compound	symmetry	case	theory	remark	result	experimental value
CuAu-type InGaAs₂	-	-	LDA	doubtful: the run may have ended in a false, metastable or unconverged electronic or spin state	G_H 31.85 GPa; Young's modulus E in the Hill approximation 82.60 GPa; C11 110.8 GPa; C12 39.29 GPa; ν_VRH 0.296; empirical Vickers hardness estimate 4.810 GPa	-
Ti	P6/mmm	-	spline MEAM (force field)	-	G_H 48.93 GPa; Young's modulus E in the Hill approximation 128.0 GPa; E − E_hcp -4.91 meV atom⁻¹; ν_VRH 0.308; aggregate compressional wave velocity V_P 6.181 km s⁻¹; transverse sound velocity v_t of the polycrystalline aggregate 3.258 km s⁻¹	shear modulus 60 GPa (polycrystal, resonant ultrasound), Young's modulus 152 GPa (polycrystal, resonant ultrasound); Ti (P63/mmc): longitudinal speed of sound 6070 m/s, or 6.07 km/s (298 K), transverse speed of sound 3.125 km/s (polycrystal, 295 K); Ti (hcp, P63/mmc): Poisson's ratio 0.33
SrHg	Pm-3m	-	PET-OMAD-S (machine-learned potential)	-	G_H 18.40 GPa; Young's modulus E in the Hill approximation 46.18 GPa; C11 51.86 GPa; C12 21.16 GPa; C44 20.77 GPa; ν_VRH 0.255	-
hcp magnesium	No. 194	-	PET-OMat-S (machine-learned potential)	-	G_H 19.68 GPa; Young's modulus E in the Hill approximation 48.84 GPa; C11 59.50 GPa; C12 19.11 GPa; C13 17.30 GPa; C33 56.54 GPa	shear modulus 17.3 GPa (single crystal, Hill average of measured single-crystal constants), Young's modulus 44.7 GPa, C11 59.74 GPa (single crystal, 298 K, adiabatic, ultrasonic pulse), C12 25.7 GPa (single crystal), C13 21.57 GPa (single crystal, 300 K), C33 61.5 GPa (hexagonal, single crystal, 298 K, adiabatic)
MgZn₂Te₃	No. 156	-	MACE-MPA-0 (machine-learned potential)	-	G_H 17.09 GPa; Young's modulus E in the Hill approximation 45.17 GPa; C11 69.12 GPa; C12 30.08 GPa; C13 25.72 GPa; C33 77.97 GPa	-
WMoS2Te2	P-6m2	-	r²SCAN+rVV10	doubtful	G_H 36.89 GPa; Young's modulus E in the Hill approximation 88.81 GPa; C11 189.3 GPa; C12 42.68 GPa; C13 10.81 GPa; C33 47.86 GPa	-
Co4SiGe3	R3	-	MACE-MPA-0 (machine-learned potential)	-	G_H 90.38 GPa; Young's modulus E in the Hill approximation 232.4 GPa; C11 309.1 GPa; C12 125.7 GPa; C13 108.8 GPa; C33 324.1 GPa	-
ruthenium diselenide (RuSe₂)	No. 58	constrained to the FeSe₂ lattice	PBEsol	-	G_H 97.94 GPa; Young's modulus E in the Hill approximation 261.2 GPa	-
NiAg2In	P3m1	-	PET-OMat-S (machine-learned potential)	-	G_H 25.95 GPa; Young's modulus E in the Hill approximation 70.33 GPa; C11 95.59 GPa; C12 60.93 GPa; C13 70.77 GPa; C33 158.4 GPa	-
CdHgSSe	No. 156	-	MACE-MPA-0 (machine-learned potential)	-	G_H 13.74 GPa; Young's modulus E in the Hill approximation 37.29 GPa; C11 60.85 GPa; C12 35.41 GPa; C13 29.98 GPa; C33 79.32 GPa	-
AlGa2N3	P-3m1	-	MACE-MPA-0 (machine-learned potential)	-	G_H 126.8 GPa; Young's modulus E in the Hill approximation 318.2 GPa; C11 432.0 GPa; C12 127.8 GPa; C13 85.83 GPa; C33 485.1 GPa	-
Fe₅Ni₃	No. 5	-	PET-OMat-S (machine-learned potential)	-	G_H 53.50 GPa; Young's modulus E in the Hill approximation 144.2 GPa; ν_VRH 0.348; aggregate compressional wave velocity V_P 5.252 km s⁻¹; transverse sound velocity v_t of the polycrystalline aggregate 2.536 km s⁻¹; θ_D from the mean sound velocity 377.5 K	-
In₄PAs₂Sb	No. 160	-	SevenNet-l3i5 (machine-learned potential)	-	G_H 20.16 GPa; Young's modulus E in the Hill approximation 52.46 GPa; C11 71.98 GPa; C12 30.35 GPa; C13 27.36 GPa; C33 81.39 GPa	-
Zn2SnPCl3	P4/mmm	-	PET-MAD-S 1.6 (machine-learned potential)	-	G_H 28.52 GPa; Young's modulus E in the Hill approximation 72.84 GPa; C11 124.5 GPa; C12 36.40 GPa; C13 23.70 GPa; C33 84.70 GPa	-
CaMgPI	R3m	-	MACE-MPA-0+D3(BJ) (machine-learned potential)	-	G_H 21.93 GPa; Young's modulus E in the Hill approximation 57.03 GPa; C11 91.90 GPa; C12 32.43 GPa; C13 26.11 GPa; C33 77.71 GPa	-
PbSnO₂S	No. 123	-	SevenNet-0 (machine-learned potential)	-	G_H 50.87 GPa; Young's modulus E in the Hill approximation 129.2 GPa; C11 202.8 GPa; C12 84.86 GPa; C13 33.37 GPa; C33 155.2 GPa	-
ZrPt₇Si₈	No. 6	-	MACE-MPA-0 (machine-learned potential)	-	G_H 50.94 GPa; Young's modulus E in the Hill approximation 139.1 GPa; ν_VRH 0.365; aggregate compressional wave velocity V_P 4.653 km s⁻¹; transverse sound velocity v_t of the polycrystalline aggregate 2.144 km s⁻¹; θ_D from the mean sound velocity 286.9 K	-
NaInTe₂	No. 140	-	PET-OMAD-S+D3(BJ) (machine-learned potential)	-	G_H 12.26 GPa; Young's modulus E in the Hill approximation 32.41 GPa; C11 39.31 GPa; C12 27.91 GPa; C13 18.69 GPa; C33 65.96 GPa	-
Mg₄SnGe	No. 123	-	r2SCAN	-	G_H 41.37 GPa; Young's modulus E in the Hill approximation 97.75 GPa; C11 107.4 GPa; C12 19.86 GPa; C13 25.26 GPa	-
WMoS6	P4/mmm	-	PET-MAD-S 1.6 (machine-learned potential)	-	G_H 33.58 GPa; Young's modulus E in the Hill approximation 91.55 GPa; C11 233.8 GPa; C12 53.65 GPa; C13 49.68 GPa; C33 229.7 GPa	-
Bi₃SbSe₆	No. 166	-	MACE-MPA-0+D3(BJ) (machine-learned potential)	-	G_H 15.98 GPa; Young's modulus E in the Hill approximation 41.85 GPa; C11 71.61 GPa; C12 28.34 GPa; C13 26.33 GPa; C33 39.94 GPa	-
Bi4PO4Br	C2/m	-	SevenNet-0 (machine-learned potential)	-	G_H 29.53 GPa; Young's modulus E in the Hill approximation 77.20 GPa	-
ScYOsMg	No. 216	-	PET-MAD-S 1.6 (machine-learned potential)	-	G_H 31.73 GPa; Young's modulus E in the Hill approximation 84.94 GPa; C11 145.3 GPa; C12 58.85 GPa; C44 25.74 GPa; ν_VRH 0.339	-
TaCoNi₂Al₂	No. 38	-	MACE-MPA-0 (machine-learned potential)	doubtful: it relaxed to a cell whose proportions differ from the given one's by over 8%	G_H 42.38 GPa; Young's modulus E in the Hill approximation 118.0 GPa; ν_VRH 0.392; aggregate compressional wave velocity V_P 5.210 km s⁻¹; transverse sound velocity v_t of the polycrystalline aggregate 2.193 km s⁻¹; θ_D from the mean sound velocity 314.7 K	-